Calculated properties

| compound | symmetry | system | method | remark | result | experimental value |
|---|---|---|---|---|---|---|
| Bi2YS4Cl | C2/m, #12 | under 1.5 GPa pressure | r²SCAN | - | longest distance from S to its first shell of neighbours 2.746 Å; change in volume -3.520 % | - |
| CuSnPAs | I212121, #24 | - | PET-OMat-S (machine-learned potential) | - | energy of formation -0.02 eV per atom | - |
| TaRe3S5Te3 | P3m1, #156 | - | r2SCAN+D3(BJ) | - | density 8.761 g/cm³; mean distance to the nearest neighbour 2.486 Å; lattice constant a 3.295 Å; mean distance from the Re site to its 6 nearest neighbours 2.560 Å | - |
| monochlorogermane | Cmc21, #36 | - | TASK | doubtful | hole mass (harmonic mean over directions) 1.782 m_e | - |
| Bi3TeS2 | P-3m1, #164 | - | M11 | - | calculated band gap 2.93 eV | - |
| ordered Ta0.5Nb1.5AsBi | Cm, #8 | - | r²SCAN | - | density 10.58 g/cm³; mean distance to the nearest neighbour 2.677 Å; lattice constant a 12.59 Å; lattice constant b 3.616 Å; lattice constant c 7.373 Å; β of the conventional cell 106.1 ° | - |
| CuCo5 | Cmmm, #65 | - | r²SCAN | - | lattice constant a 3.609 Å; lattice constant b 10.06 Å; lattice constant c 3.616 Å; density 9.062 g/cm³; mean distance to the nearest neighbour 2.441 Å; shortest distance from Co to its first shell of neighbours 2.416 Å | - |
| Zn2AlPN4 | I-4, #82 | - | r²SCAN | - | hole mass (harmonic mean over directions) 1.159 m_e | - |
| Sr2MgS3 | P-3m1, #164 | - | GGA-PBEsol | - | volume 23.3 Å³ per atom | - |
| 4H-zinc monosulfide | P63mc, #186 | -0.5% (11-20) biaxial strain | evGW@r2SCAN | - | calculated smallest direct gap 4.009 eV; median energy of the optical transitions 8.194 eV | unstrained ZnS (4H, P63mc): band gap 3.85 eV |
| hcp elemental lithium | - | - | HSE03 | - | volume 20.5 Å³ per atom | volume 21.34 Å³/atom (78 K, diffraction) |
| LaPt2Al2 | P4/nmm | - | SCAN | - | density of states within about 0.2 eV of the Fermi level 0.749 states/eV per atom | - |
| HgScAu | Cmcm, #63 | - | HISS | - | volume 19.8 Å³ per atom | - |
| Fe2PtNiN | P4/mmm, #123 | under 10 GPa pressure | HSE | - | density of states within about 0.2 eV of the Fermi level 0.263 states/eV per atom; spin polarisation near the Fermi level -51.16 %; largest spin moment on one atom 3.083 μB | - |
| IrCo2CuGa4 | R-3m, #166 | - | r²SCAN | doubtful: a missing or small moment may come from starting with too little spin, or none | density of states within about 0.2 eV of the Fermi level 0.517 states/eV per atom; elastic constant C11 288.3 GPa; elastic constant C12 151.2 GPa; elastic constant C13 128.0 GPa; elastic constant C33 324.8 GPa; elastic constant C44 20.76 GPa | - |
| Hf2Mn4Al3 | P-3m1 | on the lattice of Ti2Mn4Al3 | PBEsol+SOC | - | density of states within about 0.2 eV of the Fermi level 0.648 states/eV per atom; largest spin moment on one atom 1.196 μB; largest orbital moment on one atom, in size 0.012 μB | - |
| CuIn3P2Te2 | P-4m2, #115 | - | GGA-PBEsol | - | energy of formation -0.20 eV per atom | - |
| Fr2CuCl5 | P4/mmm, #123 | +0.75% (001) biaxial strain | r²SCAN | - | density of states within about 0.2 eV of the Fermi level 0.378 states/eV per atom; spin polarisation near the Fermi level 62.58 %; energy relative to the unstrained cell 0.003 meV/atom; mean in-plane stress, positive in tension 0.127 GPa | - |
| ordered SnTaTe0.25Se0.75 | I4mm, #107 | - | TASK | - | density of states within about 0.4 eV of the Fermi level 0.353 states/eV per atom | - |
| Ba2CaNbS6 | C2/m, #12 | - | r²SCAN | - | volume 25.9 Å³ per atom | - |
| BaPbHgO2Cl2 | Cm, #8 | constrained to the BaPbHgO2Br2 lattice | TPSS | doubtful | hole mass (harmonic mean over directions) 2.514 m_e | - |
| Ti2MnIr2PdAl2 | P-4m2, #115 | +1.6% (001) biaxial strain | GGA-PBEsol | - | calculated band gap 0.00 eV | - |
| UIrAl | P-62m | - | GGA-PBEsol | - | volume 18.1 Å³ per atom | - |
| InCu2Sb | P4/mmm, #123 | - | HSE | doubtful: it includes the strain energy of another functional's geometry | energy of formation 0.18 eV per atom | - |